Crystal	Theory	V/N [Å3/atom]	experiment
bismutocolumbite (bismuth orthoniobate)	HSEsol	13.5	volume 13.83 Å³/atom (diffraction)